At the DFT (PBE) level, ordered Hg0.5Zn0.5Te (space group P-4m2) (+1.5% biaxial strain in the (110) plane) (remark: without LO-TO splitting) shows a highest Γ-point phonon frequency of 158 cm⁻¹.
According to DFT (PBEsol), laurite (RuS2) has an atomic volume of 14.5 A^3/atom. When it is measured, the volume is 14.72 Å³/atom (diffraction).
At the RPBE level, CdHgSTe (space group P4/mmm) (at 1.5 GPa) shows a N(E) within ~0.2 eV of E_F of 0.271 states/eV per atom and a mean carrier speed at the Fermi energy of 6.508 10⁵ m/s.
At the rSCAN level, LaLuO3 (space group P3m1) (remark: doubtful: it includes the strain energy of another functional's geometry) shows an E_f of -3.82 eV atom⁻¹.
According to TPSS, ordered EuS0.5Te0.5 (space group P4/mmm) has a highest spin moment of any atom of 6.509 μB.
According to DFT (r2SCAN), Al3As2Sb (space group I-4m2) (+1.5% uniaxial strain along [001]) has an electron band mass of 0.33 m_e.
At the WC level, a sheet of Hf2VSe6 (+1% biaxial strain in its plane) shows a net spin moment of 0.13 μB per atom.
At the GW (G0W0@PBE) level, ordered Sc0.75Al0.25N (space group P-43m) (+1.5% uniaxial strain along [110]) shows a computed min. direct gap of 3.460 eV.
According to DFT (r2SCAN), BaPbSn2O6 (space group P4/mmm) (-1.6% uniaxial strain along [110]) has an E_strain of 2.953 meV per atom and a σ_uniaxial (tensile > 0) of -4.025 GPa.
According to GFN1-xTB (tight binding), MgCdGa4O8 (space group F-43m) has an aggregate compressional wave velocity V_P of 4.900 km/s, a polycrystalline transverse sound velocity of 2.364 km/s and a Θ_D (elastic) of 349.7 K.
At the vdW-DF level, FeMnSSe (space group R3m) (+1.2% biaxial strain in the (10-10) plane) shows a mean carrier speed at the Fermi energy of 2.950 10⁵ m/s and a highest spin moment of any atom of 3.689 μB.
According to DFT (PBE), a sheet of PbCl2 has an electron affinity of 4.46 eV.
According to DFT (PBE), Mg2YPO6 (space group Cc) (remark: doubtful) has a directionally averaged hole effective mass (harmonic mean) of 4.654 m_e.
At the hybrid DFT (HSE06) level, a sheet of ordered Sn0.5Ge0.5O2 (+1.6% uniaxial strain along a shortest lattice vector, other dimensions held) shows a VBM depth below vacuum of 9.62 eV.
According to PBE+D3(BJ), ordered TlAlS0.5Se1.5 (space group P3m1) (-2.4% uniaxial strain along [1-100]) has an avg. transverse strain ε_T of 0.619 %.
According to DFT (r2SCAN), PbGeSe4 (space group Cmmm) (remark: doubtful: it includes the strain energy of another functional's geometry) has an E_f of 0.07 eV atom⁻¹.